DFT results

formula; space group; system; theory; remark; result; measured
MnCa5O6; C2/m, #12; -; r2SCAN; -; "B0 122 GPa; G 74 GPa; modulus of elasticity in tension 185 GPa"; -
MgCa; Pm-3m, #221; -; r2SCAN; -; "density 1.71 g/cm3; formation energy with respect to competing phases 18 meV/atom; atomization energy per atom 1.98 eV/atom; DOS at EF 0.78 per eV per atom"; -
YScB2O6; R-3, #148; (10-14) surface plane; r2SCAN; -; ionization potential (IP) 6.65 eV; -
pyrite-type MgTe2; Pa-3; (210) surface; r2SCAN+rVV10; -; surface energy γ 0.54 J/m^2; -
BiPd6Mn; P4/mmm, #123; -; r2SCAN; -; mean atomic volume 16.0 Å³ per atom; -
Cr2Te3; P-31c; -; r2SCAN; -; "G 29 GPa; modulus of elasticity in tension 71 GPa"; -
Al17O21N3; P1, #1; -; diffusion Monte Carlo on cohesion (with LDA's fixed nodes); -; DMC atomization energy per atom 6.28 eV/atom; -
PtPb2O4; Pbam, #55; (210) surface plane; r2SCAN+rVV10; -; surface energy γ 0.65 J/m^2; -
Mo2W2Bi2BaO16; C2/c, #15; spin-unpolarized; r2SCAN+rVV10; -; K0 50 GPa; -
NaCl; P63/mmc; -; HSE06; -; calculated Eg 6.13 eV; NaCl (rock-salt, Fm-3m): band gap = 8.5 eV (approximate)
ScHBr2; Immm; -; r2SCAN; -; mean atomic volume 25.0 Å³ per atom; -
Fe6Ga2B; P-3m1; -; r2SCAN; -; K0 150 GPa; -
beta-lithium aluminum oxide; -; -; r2SCAN; -; K0 100 GPa; -
barium nitride hydride; R-3m, #166; -; diffusion Monte Carlo on cohesion (with LDA's fixed nodes); -; DMC atomization energy per atom 3.39 eV/atom; -
SnAl4O8; C2/m, #12; -; G0W0 with the Bethe-Salpeter equation (from r2SCAN); -; "calculated G0W0+BSE optical gap 5.96 eV; energy of the lowest-lying direct excitonic state at the G₀W₀+BSE level 6.04 eV; calculated electron–hole binding energy counted in the optical gap E_opt 0.75 eV"; -
Fe5B3; I4/mcm, #140; (102) surface plane; r2SCAN; -; work function 4.71 eV; -
PbPr2Si2Se8; Cc; -; r2SCAN; -; heat of formation -1.23 eV/atom; -
Al3O3N; R-3m, #166; -; HSE06; -; calculated direct band gap 5.86 eV; -
orthorhombic LaGaO3; Pnma; -; r2SCAN; -; mean atomic volume 11.8 Å³ per atom; volume = 11.74 Å³/atom (diffraction)
AgMgGaSe3; C2221; -; GLLB-SC; -; calculated minimum direct gap minus fundamental gap from GLLB-SC 0.00 eV; -
Mg2BN2Br; R-3m, #166; -; r2SCAN; -; heat of formation -1.24 eV/atom; -
half-Heusler MgLiSb; F-43m, #216; -; r2SCAN; -; "density 3.51 g/cm3; formation energy with respect to competing phases 215 meV/atom; atomization energy per atom 2.43 eV/atom"; -
Au4CeBaGe4; P4/mmm, #123; -; r2SCAN; -; "density 10.37 g/cm3; formation energy with respect to competing phases 17 meV/atom; atomization energy per atom 4.07 eV/atom; DOS at EF 0.34 per eV per atom"; -
spinel V2MgO4; -; (311) surface plane; r2SCAN; may be polar; surface energy γ 1.65 J/m^2; -
Ca7La; Fm-3m; no spin; r2SCAN; -; mean atomic volume 42.5 Å³ per atom; -
La3SbN2; Pmmn; -; derived from G₀W₀@HSE06; -; G0W0 correction to the HSE06 band gap 0.15 eV; -
Sn5In24; I-43m, #217; -; r2SCAN; -; net spin moment 0.00 μ_B/atom; -
DyMgIn; P-62m; (11-20) surface; r2SCAN; -; surface energy γ 1.15 J/m^2; -
La6FeTl2; C2/m; -; r2SCAN; -; mean atomic volume 31.7 Å³ per atom; -
LiAsTeO6; P312, #149; -; diffusion Monte Carlo on cohesion (with LDA's fixed nodes); -; DMC atomization energy per atom 3.88 eV/atom; -
In4Sc2O9; P-3c1, #165; -; r2SCAN; -; mean atomic volume 12.4 Å³ per atom; -
PbSiO4; I-4, #82; -; r2SCAN; -; mean atomic volume 17.9 Å³ per atom; -